{"compound": "LuO2", "space_group": "C2/m, No. 12", "method": "HSE", "theoretical minimum vertical band gap [eV]": 6.081}
{"compound": "MgBaPF(101) surface", "space_group": "P4/nmm, No. 129", "system": "7.8 Å thick film", "method": "HSE", "theoretical minimum vertical band gap [eV]": 2.292}
{"compound": "ZnHg4Se2Te3(11-20) surface", "space_group": "R3m, No. 160", "system": "6.6 Å thick film", "method": "HISS", "theoretical minimum vertical band gap [eV]": 1.799}
{"compound": "LaSeO3F(010) surface", "space_group": "P2_1/m, No. 11", "system": "3.7 Å thick film", "method": "HSE", "theoretical minimum vertical band gap [eV]": 5.380}
{"compound": "Hg4MgSe5(100) surface", "space_group": "I-4m2, No. 119", "system": "8.7 Å thick film", "method": "N12-SX", "theoretical minimum vertical band gap [eV]": 1.462}
{"compound": "Cs2BeO2", "space_group": "C2/m", "system": "(010) surface, 11.7 Å film", "method": "HSE", "theoretical minimum vertical band gap [eV]": 2.918}
{"compound": "Al5NAs4(010) surface", "space_group": "Cm, No. 8", "system": "7.7 Å thick film", "method": "r2SCAN+D4", "theoretical minimum vertical band gap [eV]": 1.652}
{"compound": "InAlBP3", "space_group": "P3m1", "system": "(11-20) surface, 3.7 Å film", "method": "GW (G₀W₀@r2SCAN)", "theoretical minimum vertical band gap [eV]": 3.092}
{"compound": "Al4N2PAs(11-20) surface", "space_group": "P3m1, No. 156", "system": "8.8 Å thick film", "method": "HSE", "theoretical minimum vertical band gap [eV]": 1.841}
{"compound": "HfLa2MgO6", "system": "film, in (11-20) orientation,, ~11 Å thick", "method": "HSE", "theoretical minimum vertical band gap [eV]": 5.230}
{"compound": "AlGeO3", "space_group": "P-31m, No. 162", "method": "MS-PBEl", "theoretical minimum vertical band gap [eV]": 3.860}
{"compound": "YbLiO2", "system": "film, in (001) orientation,, ~7 Å thick", "method": "r²SCAN", "remark": "4f levels left out", "theoretical minimum vertical band gap [eV]": 3.673}
{"compound": "Ti2PbO5(100) surface", "space_group": "Pmmn, No. 59", "system": "5.6 Å thick film", "method": "GGA-PBEsol", "theoretical minimum vertical band gap [eV]": 2.613}
{"compound": "Ag2S", "space_group": "P212121", "system": "(001) surface, 3.5 Å film", "method": "HSE", "theoretical minimum vertical band gap [eV]": 1.499, "measured": "bulk Ag2S (P21/c): band gap = 1.0 eV (diffuse reflectance spectroscopy)"}
{"compound": "BiSeBr", "space_group": "P6_3mc, No. 186", "system": "atomically thin sheet, 1 monolayer", "method": "MS2", "theoretical minimum vertical band gap [eV]": 2.123, "measured": "BiSeBr (Pnma): smallest direct gap = 1.54 eV (film, room-temperature photoluminescence peak)"}
{"compound": "MgH2OCl2", "space_group": "Pnma", "system": "(100) surface, 4.4 Å film", "method": "HSE", "theoretical minimum vertical band gap [eV]": 6.275}
{"compound": "Al3GaP2As2(11-20) surface", "space_group": "P3m1, No. 156", "system": "5.9 Å thick film", "method": "HISS", "theoretical minimum vertical band gap [eV]": 2.043}
{"compound": "AlGa2B2P5", "space_group": "Cm, No. 8", "method": "HSE", "theoretical minimum vertical band gap [eV]": 1.681}
{"compound": "AlAuS2(110) surface", "space_group": "P2/c, No. 13", "system": "9.4 Å thick film", "method": "HISS", "theoretical minimum vertical band gap [eV]": 2.427}
{"compound": "HfCu2Tl2S4", "space_group": "C2/m, No. 12", "method": "HSE", "theoretical minimum vertical band gap [eV]": 1.259}
{"compound": "SnMgN2", "system": "film, in (100) orientation,, film thickness ca. 9 Å, Miller–Bravais indices {10-10} in the hexagonal parent, Pb substitution at the outermost Sn positions", "method": "GGA-PBEsol", "remark": "doubtful: the gap is so narrow that the bands may be crossed or inverted", "theoretical minimum vertical band gap [eV]": 0.190}
{"compound": "CsKPdH4", "space_group": "I-4m2", "method": "HSE", "theoretical minimum vertical band gap [eV]": 3.722}
{"compound": "KGeF2Cl", "space_group": "P2_1/m, No. 11", "method": "HISS", "theoretical minimum vertical band gap [eV]": 5.170}
{"compound": "Cu2SiS3", "space_group": "Fdd2, No. 43", "method": "HSE", "theoretical minimum vertical band gap [eV]": 2.179, "measured": "Cu2SiS3 (Cc): band gap = 2.56 eV (powder)"}
{"compound": "ZrSSe", "space_group": "Pmn2_1, No. 31", "method": "r2SCAN+D3(BJ)-ATM", "theoretical minimum vertical band gap [eV]": 1.084}
{"compound": "SrBaCl4(11-20) surface", "space_group": "R-3m, No. 166", "system": "10.0 Å thick film", "method": "PBEsol+D3(BJ)", "theoretical minimum vertical band gap [eV]": 4.670}
{"compound": "SiSSe", "space_group": "P21/c", "method": "r2SCAN+D3(BJ)", "theoretical minimum vertical band gap [eV]": 3.143}
{"compound": "InGaSe3", "space_group": "Cc", "system": "(010) surface, 17.9 Å film", "method": "HISS", "theoretical minimum vertical band gap [eV]": 2.331}
{"compound": "AlLiSe2(010) surface", "space_group": "Pna2_1, No. 33", "system": "4.1 Å thick film", "method": "HSEsol", "theoretical minimum vertical band gap [eV]": 4.178, "measured": "bulk AlLiSe2 (Pna21): band gap = 3.6 eV (powder, optical band gap)"}
{"compound": "ScCsS2(11-20) surface", "space_group": "P6_3/mmc, No. 194", "system": "7.7 Å thick film", "method": "HISS", "theoretical minimum vertical band gap [eV]": 3.689}
{"compound": "LaS2", "space_group": "Pnma", "method": "OFR2", "theoretical minimum vertical band gap [eV]": 1.236}
{"compound": "LuFrSe2", "system": "film, in (11-20) orientation,, ~8 Å thick, indexed on the ordered crystal's axes", "method": "HSEsol", "theoretical minimum vertical band gap [eV]": 2.761}